Computed values

## cubic yttrium hexaboride in Pm-3m
revTPSS results
heat of formation: -0.43 eV/atom

## monoclinic CsBa2SnS4Cl in P21/c
r2SCAN, corrected for spin-orbit coupling results
heat of formation: -1.83 eV/atom

## hexagonal lithium iodate in P63
HSE06+D3 results
heat of formation: -0.96 eV/atom
experiment: formation enthalpy -120.31 kcal/mol (298 K)

## ICl in P21/c
r2SCANh results
heat of formation: -0.19 eV/atom
experiment: formation enthalpy -35 kJ/mol (monoclinic)

## orthorhombic palladium disulfide in Pbca
revTPSS results
heat of formation: -0.19 eV/atom
experiment: formation enthalpy -19.4 kcal/mol (298 K)

## monoclinic Pr2Te4O11 in C2/c
HSEsol results
heat of formation: -1.88 eV/atom

## rocksalt lanthanum monosulphide
DFT (PBE) results
heat of formation: -2.17 eV/atom
experiment: formation enthalpy -455 kJ/mol, or -2.36 eV/atom (298 K, thermochemical tables)

## hexagonal PrNi5 in P6/mmm
r2SCAN+D3 results
heat of formation: -0.21 eV/atom
experiment: formation enthalpy -160.6 kJ/mol (CaCu5 type)

## α-calcium tetraborate
vdW-DF2 results
heat of formation: -2.82 eV/atom
experiment: formation enthalpy -798.3 kcal/mol, or -2.885 eV/atom (298 K, crystalline)

## orthorhombic strontium dihydroxide in Pnma
DFT (r2SCAN) results
heat of formation: -1.98 eV/atom
experiment: formation enthalpy -228.7 kcal/mol (298 K)

## C49 zirconium disilicide
LAK results
heat of formation: -0.55 eV/atom
experiment: formation enthalpy -159.41 kJ/mol (298 K)

## Ca2AlNbO6 in P21/c
r2SCAN+D4 results
heat of formation: -3.33 eV/atom

## La3Te4 in I-43d
HSE06, corrected for spin-orbit coupling results
heat of formation: -1.83 eV/atom

## orthorhombic strontium hafnium oxide in Pnma
MS2 results
heat of formation: -3.42 eV/atom
experiment: formation enthalpy -1784 kJ/mol, or -3.697 eV/atom (298 K, Kubaschewski's thermochemical tables)

## C15 ZrZn2 in Fd-3m
revPBE+D3 results
heat of formation: -0.34 eV/atom
experiment: formation enthalpy -148 kJ/mol (298 K)

## LuNiSi3 in Cmmm
MS2 results
heat of formation: -0.54 eV/atom

## antifluorite dimagnesium stannide in Fm-3m
DFT (PBEsol) results
heat of formation: -0.21 eV/atom
experiment: formation enthalpy -80.5 kJ/mol, or -0.278 eV/atom (CaF2 type (C1), 298 K)

## orthorhombic lanthanum nickel dicarbide in Amm2
revPBE results
heat of formation: -0.23 eV/atom

## beta-sodium ferrite
HSE06+D3 results
heat of formation: -1.82 eV/atom
experiment: formation enthalpy -698.3 kJ/mol (orthorhombic, 298 K)

## K3GdF6 in P21/c
B3LYP results
heat of formation: -3.57 eV/atom

## orthorhombic Ba2SmInSe5 in Cmc21
DFT (PBE) results
heat of formation: -1.65 eV/atom

## OsO4 in C2/c
BEEF-vdW results
heat of formation: -1.05 eV/atom
experiment: formation enthalpy -94 kcal/mol (298 K)

## tetragonal lanthanum oxide bromide in P4/nmm
revPBE+D3 results
heat of formation: -3.03 eV/atom

## cubic cobalt diselenide
r2SCAN+rVV10 results
heat of formation: -0.36 eV/atom
experiment: formation enthalpy -0.3645 eV/atom (298.15 K, selected mean of calorimetric and electrochemical cell values)